According to vdW-DF3-opt1, TiYGe (P4/nmm) has a density of electronic states g(E) within roughly 0.4 eV on either side of the Fermi level of 1.060 states/eV per atom. According to GGA-PBEsol, InGaZnO4 (R3m) (-1% biaxial strain in the (0001) plane) has a calculated band gap of 1.21 eV. In experiments on unstrained InGaZnO4 (R-3m), the band gap is 3.27 eV (powder, optical gap). At the r²SCAN level, Cs2SCl4Br2 (I4/mmm) shows a lattice parameter a of 7.525 angstrom, a cell parameter along the c axis of 10.14 angstrom, a D_calc of 3.467 g/cm^3, an average distance from each atom to its closest neighbor of 2.679 angstrom and an average Cl nearest-neighbor distance of 2.342 angstrom. At the GGA-PBEsol level, CdSiF6 (R-3) (-1% biaxial strain in the (10-10) plane) shows an energy difference ΔE with respect to the unstrained lattice of 0.522 meV per atom and an avg. in-plane stress (+ = tension) of -0.657 GPa. According to r²SCAN, Hg2Zn4Se3Te3 (P3m1) has a minimum optical phonon frequency ω_min at the Γ point (imaginary modes negative) of 17.87 cm^-1. According to r2SCAN+D3(BJ)-ATM, NaTl-type AlLi (+0.75% biaxial strain in the (110) plane) has an average volume per atom of 15.8 Å^3/atom. According to GGA-PBEsol, Cd₂MgS₂Te (P3m1) has a minimum optical phonon frequency ω_min at the Γ point (imaginary modes negative) of 30.64 cm^-1. At the PET-OMAD-S (machine-learned potential) level, SnCa₃Sr₃S₈ (R3̄m) shows an average volume per atom of 25.5 Å^3/atom.